Task: estimate the DFT (r2SCAN) result for hexagonal Ge$_3$W$_5$ (P6$_3$/mcm, hexagonal) ((0001) plane strained biaxially by +1.5%).
Answer: average DOS within approximately ±0.4 eV of the Fermi level 0.679 states/eV per atom

Q: What does HSE06@PBE give for a two-dimensional crystal of Hf$_2$S$_6$Zr (-2% in-plane biaxial strain)?
A: The ionization potential (IP) is 6.68 eV.

Task: estimate the DFT-PBE result for TaHfCN (Pmm2).
Answer: volume 11.9 Å³ per atom

Task: estimate the DFT-PBE result for monoclinic C$_2$N$_2$Ta$_3$W (Cm, monoclinic).
Answer: distance from carbon to the closest atom in its first coordination shell 2.200 Å and longest center-to-vertex distance in the C coordination polyhedron 2.266 Å

Task: estimate the CHGNet 0.3.0 (machine-learned potential) result for trigonal silica (SiO$_2$) (P3$_1$21, trigonal) (under 9 GPa).
Answer: volume 11.0 Å³ per atom
Measurements on SiO2 (P3221) at ambient pressure find a volume of 12.55 Å³/atom (diffraction).

Task: estimate the DFT (r2SCAN) result for orthorhombic C$_5$Ta$_3$W$_2$ (Immm, orthorhombic) ((001) plane strained biaxially by +1%).
Answer: calculated energy band gap 0.00 eV

Q: What does BLYP+D3 give for orthorhombic cesium copper trichloride (CsCuCl$_3$) (C222$_1$, orthorhombic) (+1% biaxial strain parallel to (001), zero out-of-plane strain) (remark: doubtful: the gap is so narrow that the bands may be inverted)?
A: The m$_e$* is 3.74 m_e.

Task: estimate the PET-OMAD-S (machine-learned potential) result for hexagonal Hf$_3$N$_8$Si$_3$ (P$\bar{6}$, hexagonal).
Answer: c$_{44}$ 50.02 GPa, isotropic Poisson ratio (VRH) 0.349, polycrystalline longitudinal sound velocity 5.800 km s⁻¹, polycrystalline transverse sound velocity 2.793 km s⁻¹ and θ$_D$ from elastic constants 393.7 K

Q: What does DFT-PBE give for NdNi4B4 (P42/n, tetragonal) (remark: 4f levels left out)?
A: The calculated gap between occupied and unoccupied bands at the sampled k-points (may overestimate the band gap, reported as 0 below 0.1 eV) is 0.00 eV.

Q: What does PET-OMat-S (machine-learned potential) give for trigonal ordered InP$_{0.5}$As$_{0.5}$ (P3m1, trigonal)?
A: The volume is 28.0 Å³ per atom.

Task: estimate the PW91 result for a two-dimensional crystal of BrISr.
Answer: directionally averaged hole effective mass (harmonic mean) 0.823 m_e

Task: estimate the RPBE+D3 result for hexagonal AgAuLi$_2$Sn$_2$ (P$\bar{6}$m2, hexagonal).
Answer: average DOS within approximately ±0.2 eV of the Fermi level 0.284 states/eV per atom

Task: estimate the DFT-PBE result for rhombohedral Pd$_5$SiSn (R3m, rhombohedral).
Answer: volume 16.8 Å³ per atom

Q: What does PET-OMat-S (machine-learned potential) give for δ-tungsten mononitride (-1% [1$\bar{1}$00] uniaxial strain)?
A: The frequency of the lowest Γ-point optical mode (negative values denote imaginary frequencies) is 326.4 cm-1.

Q: What does PET-MAD-S 1.6 (machine-learned potential) give for cubic AuGaLi$_2$ (F$\bar{4}$3m, cubic)?
A: The bulk modulus K is 65 GPa.

Task: estimate the DFT-PBE result for a two-dimensional crystal of ordered W$_{0.5}$Mo$_{0.5}$Te$_2$ (-0.8% in-plane biaxial strain).
Answer: m$_e$* 0.49 m_e